formula	symmetry	case	method	remark	computed smallest direct gap [eV]	experimental value
wurtzite ZnS	-	-	DFT-r2SCAN	-	2.587	band gap 3.91 eV (2H, 2 K, gap at Gamma)
CsRbCd2F6	Fm-3m	uniaxial strain ε = -2% along [111]	HSE06@PBE	-	5.104	-
MgCdSn2O6	R3	external pressure of 2.5 GPa	HSE06@PBE	-	3.523	-
In5AlP4As2	P3m1	under biaxial strain of -2% in the (0001) plane	HSE06@PBE	-	1.111	-
ordered Ge0.5Sn2.5N4	Pm	-	DFT-PBE	doubtful: the gap is so narrow that the bands may be crossed or inverted	0.139	-
GaP	P63mc	on the lattice of InP	HSE03	-	0.369	unstrained GaP (phase not stated): smallest direct gap 2.88 eV (77 K)
InGa3P4	Cm	+3.6% biaxial strain in the (100) plane	DFT-PBEsol	-	0.624	-
SrBaZr2O6	Pmm2	-	HSE06@PBE	-	5.461	-
NaBiHfTiO6	F-43m	-	DFT-HSE06	-	2.451	-
zinc blende GaSb	F-43m	-	DFT-PBE	doubtful: the gap is so narrow that the bands may be crossed or inverted	0.050	band gap 0.72 eV (zinc blende, 300 K, optical absorption)
SrMgHfTiO6	F-43m	-	DFT-HSE06	-	2.954	-
cubic BaTiO3	-	under biaxial strain of -1.5% in the (110) plane	GW (G0W0@PBE)	-	3.071	unstrained BaTiO3 (Pm-3m): band gap 3.41 eV (thermal gap from high-temperature equilibrium conductivity (above 600 C), conductivity minimum vs PO2)
ferroselite (FeSe2)	-	under biaxial strain of +2% in the (010) plane	B3LYP	-	2.393	-
ordered Mg0.25Zn0.75S	Pmm2	under biaxial strain of +1% in the (001) plane	HSE06@PBE	-	3.299	Mg0.25Zn0.75S (alloy, P63mc): band gap 3.95 eV (film, 300 K, optical transmission)
γ-GaSe	R3m	-	PBE+D3(BJ)	-	0.785	band gap 2.0 eV
GaN	-	2D sheet	HSE06@PBE	-	3.854	-
fluorite CaF2	-	-	GW (G0W0@LDA)	-	11.33	smallest direct gap 11.7 eV (fluorite, single crystal, Γ15-Γ1 interband transition, above exciton peak, reflection spectra)
ordered Sc0.5Al0.5N	P4/mmm	-	DFT-HSE06	-	1.859	-
TlBiTe2	R-3m	-	PBE0@PBE	-	0.957	-
Ba2ZrPbO6	Fm-3m	-	DFT-r2SCAN	-	2.834	-
ordered RuGe0.25Si0.75	R3	(0001) in-plane biaxial strain of -4.5%, no out-of-plane cell relaxation	mBJ	doubtful: the gap is so narrow that the bands may be crossed or inverted	0.206	-
chalcopyrite MgGeAs2	-	constrained to the CdGeAs2 lattice	MS2	-	1.219	-
WMoO4	-	sheet	DFT (LDA)	-	1.802	-
KLi2F3	Immm	external pressure of 4.5 GPa	HSE06+D3(BJ)	-	9.374	-
SnPtSe4	-	2D sheet, isotropic in-plane strain of +2%	DFT (LDA)	-	1.249	-
TiSiC2	P63mc	-	WC	-	0.980	-
B1 MgSe	-	-	HSE06@PBE	-	3.599	MgSe (zincblende, F-43m): band gap 4.0 eV
HgSO4	Pmn2_1	constrained to the CdSO4 lattice	HSE06@PBE	-	3.732	-
InGa7Se7S	P3m1	-	HSE06@PBE	-	1.613	-
Bi2VAsO8	I-4	-	GW (G0W0@PBE)	-	3.876	-
RbAsF6	R-3	-	HSE06@PBE	-	8.179	-
Sn2GeSiO8	Cmmm	+1.5% uniaxial strain along [010]	HSE06@PBE	-	3.187	-